Computed values

crystal & space group & system & method & result & expt. \\
\hline
Cs3F2Cl & P-3m1 & (11-20) surface, 11.0 Å film & r2SCAN & ionization energy 5.36 eV & - \\
Mg2V2O7 & C2/m, no. 12 & - & r2SCAN+D3(BJ) & V/N 11.9 Å^3/atom & Mg2V2O7 (P-1): volume = 12.13 Å³/atom (diffraction) \\